{"formula": "FeHfScGe₂", "sg": "C2/m", "xc": "DFT (PBEsol)", "cell volume per atom [A^3/atom]": 16.2}
{"formula": "Xe", "sg": "P6₃/mmc", "case": "-1.2% biaxial strain parallel to (0001)", "xc": "HSE06+D3", "cell volume per atom [A^3/atom]": 70.9}
{"formula": "NiCaSi₂", "sg": "P6₃/mmc", "xc": "r2SCAN meta-GGA", "cell volume per atom [A^3/atom]": 17.2}
{"formula": "TaLaN₂O", "sg": "Fmmm", "case": "-0.75% biaxial strain parallel to (001)", "xc": "PET-MAD-S 1.6+D3(BJ) (machine-learned potential)", "cell volume per atom [A^3/atom]": 12.8}
{"formula": "Ag3PSe4", "sg": "Pmn21", "case": "+0.8% biaxial strain in the (100) plane", "xc": "PET-OMat-S+D3(BJ) (machine-learned potential)", "cell volume per atom [A^3/atom]": 23.8}
{"formula": "ZnCu₂SiSe₂Te₂", "sg": "C2", "xc": "DFT (PBEsol)", "cell volume per atom [A^3/atom]": 23.3}
{"formula": "Mn₅TiGe₂", "sg": "P-4m2", "case": "at p = 12 GPa", "xc": "DFT (PBEsol)", "cell volume per atom [A^3/atom]": 11.1}
{"formula": "W₃NbS₇Se", "sg": "P3m1", "case": "-1.5% biaxial strain parallel to (0001)", "xc": "r2SCAN+D3(BJ)", "cell volume per atom [A^3/atom]": 18.1}
{"formula": "Na2TiWN4", "sg": "I-4", "xc": "MACE-MPA-0 (machine-learned potential)", "cell volume per atom [A^3/atom]": 15.0}
{"formula": "orthorhombic Cu₃Ge", "xc": "AM05", "cell volume per atom [A^3/atom]": 12.1}
{"formula": "YZrTiNi9", "sg": "R3m", "case": "+2% biaxial strain in the (0001) plane", "xc": "SevenNet-0 (machine-learned potential)", "cell volume per atom [A^3/atom]": 13.7}
{"formula": "ZrPt3Ge2Si2", "sg": "Pm", "xc": "r2SCAN meta-GGA", "cell volume per atom [A^3/atom]": 16.8}
{"formula": "CaSO", "sg": "Imm2", "xc": "MACE-MPA-0 (machine-learned potential)", "remark": "doubtful: it relaxed to a cell whose proportions differ from the given one's by over 8%", "cell volume per atom [A^3/atom]": 18.6}
{"formula": "Cr2Ga2SeS5", "sg": "Cm", "case": "spins alternating (001) planes", "xc": "rev-vdW-DF2", "cell volume per atom [A^3/atom]": 19.6}
{"formula": "CdCu₂GeS₄", "sg": "Ama2", "lab value": "CdCu2GeS4 (Pmn21): volume = 19.85 Å³/atom (diffraction)", "xc": "r2SCAN meta-GGA", "cell volume per atom [A^3/atom]": 20.1}
{"formula": "Al₃Ga₅TeSe₇", "sg": "P3m1", "xc": "r2SCAN+D3(BJ)", "cell volume per atom [A^3/atom]": 25.3}